DFT results

Hg2Zn3S5 (space group R3m), -3% uniaxial strain along [1-100]
functional: PBEsol
cell volume per atom: 21 Å³/atom

zinc-blende CaAs
functional: r2SCAN
cell volume per atom: 38 Å³/atom
measured: CaAs (P-62m): volume 26.39 Å³/atom (diffraction)

LiMg3Hf4Co6 (space group Pm)
functional: HSE06
formation energy per atom: 0.2 eV atom⁻¹

ScPtAu2 (space group P4/mmm)
functional: MN12-SX
DOS within ~0.2 eV of EF: 0.483 states/eV per atom
mean Fermi speed: 5.464 10⁵ m/s

MnFe3 (space group P6_3/mmc)
functional: PBEsol
remark: doubtful
bulk modulus B0: 244 GPa

V2WN3 (space group P3), -1% biaxial strain in the (0001) plane
functional: LDA
DOS within ~0.4 eV of EF: 0.577 states/eV per atom

BeCu3S4 (space group P-43m)
functional: PBEsol
formation energy per atom: -0.4 eV atom⁻¹

Ca2Nb2SnGe (space group Cmcm), -0.5% uniaxial strain along [010]
functional: PBEsol
cell volume per atom: 23 Å³/atom

MgCuAgZn6 (space group Cm), +1.5% biaxial strain in the (010) plane, other dimensions held
functional: SevenNet-l3i5 (machine-learned potential)
E_strain: 3.349 meV/atom
average in-plane normal stress (+ tensile, − compressive): 2.253 GPa

CoPt2Cu3 (space group Pmmm), +1.5% biaxial strain in the (001) plane
functional: r2SCAN
calculated band gap: 0.0 eV

Pt7Ni (space group Fm-3m), -2% [111] uniaxial strain
functional: PBEsol
cell length a: 7.740 Å
calculated density: 20.41 g/cc
average nearest-neighbour interatomic distance: 2.711 Å
shortest Pt nearest-neighbour distance: 2.711 Å
distance from Pt to its farthest first-shell neighbor: 2.761 Å
average strain perpendicular to the loading direction: 0.733 %

Cu2ZnSnS4 (space group Ama2)
functional: PBEsol
cell volume per atom: 20 Å³/atom
measured: Cu2ZnSnS4 (I-4): volume 20.02 Å³/atom (293 K, diffraction)